- ScLiGa2 (R-3m, no. 166): GGA-PBEsol Debye temperature from elastic constants 383.8 K
- cinnabar CdTe (P3121), -1.2% biaxial strain in the (10-10) plane: PET-MAD-S 1.6 (machine-learned potential) (remark: without LO-TO splitting) highest phonon wavenumber at q = 0 (without LO–TO splitting) 164 cm⁻¹; vs measured: unstrained CdTe (F-43m): highest zone-centre phonon 141 cm⁻¹ (Raman scattering)
- SrYAgSeTe2 (Cmcm, no. 63): GGA-PBEsol bulk modulus 47 GPa
- MgPb3Sn2Se6 (P3m1, no. 156): r²SCAN volume per atom 27.3 Å3/atom
- SrSb2SnO6 (R3, no. 146), at 4 GPa: r²SCAN static k value 13.7
- LuNbO4 (Cmcm, no. 63): GGA-PBEsol formation energy per atom -3.04 eV/atom
- ordered In0.6Ga0.4P0.4Sb0.6 (R3m, no. 160): r²SCAN (remark: without LO-TO splitting) highest phonon wavenumber at q = 0 (without LO–TO splitting) 319 cm⁻¹
- Cu3AsS4 (I-42m), +3% uniaxial strain along [100]: r²SCAN calculated energy band gap 0.00 eV; vs measured: unstrained Cu3AsS4 (I-42m): band gap 1.2 eV
- SnHfSi2O8 (P2/m, no. 10): r²SCAN formation energy per atom -2.75 eV/atom
- SrCu2O2 (I4_1/amd, no. 141), +2% uniaxial strain along [001], other dimensions held: GGA-PBEsol ΔE vs. the undeformed cell 3.359 meV atom⁻¹, uniaxial tensile stress (negative in compression) 3.893 GPa
- Al5P3Bi2 (R3m, no. 160), on the lattice of Al5P3Sb2: GGA-PBEsol (remark: without LO-TO splitting) highest phonon wavenumber at q = 0 (without LO–TO splitting) 443 cm⁻¹
- Pd2Zn3 (R-3m, no. 166): WC calculated energy band gap 0.00 eV
- FeNi3Al4 (P4/mmm, no. 123): SevenNet-0 (machine-learned potential) volume per atom 11.9 Å3/atom
- Ti2CrN (P-3m1, no. 164): PET-OMat-S (machine-learned potential) formation energy per atom -0.78 eV/atom
- CsSnCl3 (Pnma, no. 62): rev-vdW-DF2 formation energy per atom -1.66 eV/atom
- MgGeTe2 (P6_3mc, no. 186): LDA lowest optical-branch frequency at the BZ center (negative for an imaginary mode) 15.30 cm⁻¹
- BeZnSe2 (R3m, no. 160): r²SCAN volume per atom 20.0 Å3/atom
- pyrochlore Lu2Zr2O7 (Fd-3m): GGA-PBEsol volume per atom 12.6 Å3/atom
- FrLuTe2 (P63/mmc): PET-MAD-S 1.6 (machine-learned potential) (remark: without LO-TO splitting) highest phonon wavenumber at q = 0 (without LO–TO splitting) 138 cm⁻¹
- Mg3La (Fm-3m, no. 225): r²SCAN EPC constant λ 0.285, mean free path l_e of conduction electrons at 300 K 9.091 nm
- Zr5Ru (Cmmm, no. 65), on the lattice of Nb5Ru: r²SCAN (remark: without LO-TO splitting) highest phonon wavenumber at q = 0 (without LO–TO splitting) 263 cm⁻¹
- CaLaGa4 (Imm2): HISS (remark: without LO-TO splitting) highest phonon wavenumber at q = 0 (without LO–TO splitting) 214 cm⁻¹
- Cd4HgSeTe4 (R3m): r²SCAN harmonic mean of the directional hole effective masses 0.132 m_0
- Sb4AlP4As (I-4m2), on the lattice of In4AlP4As: HSE lowest optical-branch frequency at the BZ center (negative for an imaginary mode) -100.9 cm⁻¹
- BaMnWO6 (P312), -2% uniaxial strain along [11-20]: HSE volume per atom 14.3 Å3/atom
- CdMgSn (P4/nmm, no. 129): r2SCAN+rVV10 volume per atom 23.7 Å3/atom
- ordered Ga0.75Al0.25As0.75Sb0.25 (R3m, no. 160): LDA volume per atom 23.6 Å3/atom
- Rb2AuCuSe2 (C2/m, no. 12), -1% uniaxial strain along [100]: HSE calculated minimum vertical band gap 2.396 eV
- Mo2IrAl9 (P312, no. 149): HSE calculated energy band gap 0.00 eV
- NbZrAg (I4mm, no. 107): HSE density of states within about 0.2 eV of the Fermi energy 0.649 states/eV per atom, mean Fermi speed 3.922 10⁵ m/s
- CsCuTe (P2_1/m, no. 11): r²SCAN Γ-point frequency of the computational cell's topmost phonon branch 283.6 cm⁻¹
- ordered Cd0.25Hg0.5Zn0.25Te (P-4m2, no. 115): HISS+SOC calculated minimum vertical band gap 0.827 eV